Calculated properties

According to DFT-PBEsol, NiPtF<sub>6</sub> (space group R-3) has a lattice constant a of 4.913 Å, a lattice constant c of 13.56 Å, a density of 6.461 g/cm³ and a mean distance to the nearest neighbour of 1.954 Å. When it is measured, a = 4.93, c = 13.68 Å (diffraction) and the density is 6.35 g/cm³ (LiSbF6 type, powder). At the DFT-PBEsol level, NaBiS<sub>2</sub> (space group R3m) shows an energy of formation of -0.7 eV per atom. According to HSE03, La<sub>2</sub>Ni<sub>4</sub>Sb<sub>2</sub>CN (space group C2/m) (+1.5% uniaxial strain along [010]) has a computed band gap of 0.0 eV. At the rev-vdW-DF2 level, NbSn<sub>2</sub>Se<sub>3</sub>S<sub>3</sub> (space group R3) shows a volume of 24 Å³ per atom. According to BEEF-vdW, Fe<sub>2</sub>Co<sub>2</sub>Al<sub>7</sub> (space group C2/m) (remark: doubtful) has an energy of formation of -0.4 eV per atom. At the PET-OMat-S (machine-learned potential) level, Nb<sub>2</sub>CrFe<sub>3</sub> (space group P6<sub>3</sub>/mmc) (+1.2% uniaxial strain along [0001]) shows an energy relative to the unstrained cell of 1.127 meV/atom and a uniaxial stress, positive in tension of 2.221 GPa. According to DFT-r2SCAN, Sr<sub>2</sub>Ir<sub>2</sub>Al<sub>7</sub>Cd (space group P2/m) has a computed band gap of 0.0 eV. According to PBEsol+DMFT, Cu3Au-type PtNi<sub>3</sub> (+1.2% shear strain between [110] and [001]) has a largest lasting moment of a d shell in the paramagnet of 0.333 μB, a largest instantaneous moment of a d shell of 1.057 μB and a mass enhancement of the quasiparticles of 2.018. At the DFT-HSE06 level, MgZnAl<sub>4</sub>O<sub>8</sub> (space group Amm2) shows a computed smallest direct gap of 6.245 eV and a median energy of the optical transitions of 14.62 eV. At the AM05 level, Sr<sub>6</sub>AgIn (space group I4/mmm) (+1.5% uniaxial strain along [110]) shows a density of states within about 0.2 eV of the Fermi level of 0.929 states/eV per atom. At the DFT-HSE06 level, BTe (space group Fmm2) shows an onset of strong absorption (10 per μm) of 3.550 eV, a reflectance at 589 nm of 25.27 %, a refractive index at 589 nm of 3.022, an extinction coefficient at 589 nm of 0.000, a refractive index at 193 nm of 2.311 and an extinction coefficient at 193 nm of 2.513. According to HSE06+D3(BJ), Cu2Te (space group Cmcm) (+2% biaxial strain in the (010) plane, other dimensions held) has a computed band gap of 0.0 eV. When unstrained Cu2Te (hexagonal) is measured, the band gap is 1.1 eV (300 K, direct, uncertain).